We ran r2SCAN on Zr2CrTi2Mn [Cmcm] and found that its elastic Debye temperature is 295.6 K.
We ran PBEsol on ScSe [P63/mmc] and found that its elastic Debye temperature is 384.6 K.
When FePdSe4 [P21/c] is calculated with r2SCAN, the elastic Debye temperature is 323.6 K.
We ran AM05 on InAlPSb [P3m1] and found that its elastic Debye temperature is 271.7 K.
When Co2NiCuAl4 [Pmm2] is calculated with HSE06, the elastic Debye temperature is 602.6 K.
We ran r2SCAN on NbSi2 [Cmcm] and found that its elastic Debye temperature is 545.8 K. Experiment gives NbSi2 (P6422) a Debye temperature of 688 K (single crystal, from elastic constants by resonant ultrasound spectroscopy).
We ran PBEsol on In3N2As [I-4m2] and found that its elastic Debye temperature is 256.2 K.
We ran PET-MAD-S 1.6 (machine-learned potential) on Y2ZnIn [Amm2] and found that its elastic Debye temperature is 248.3 K.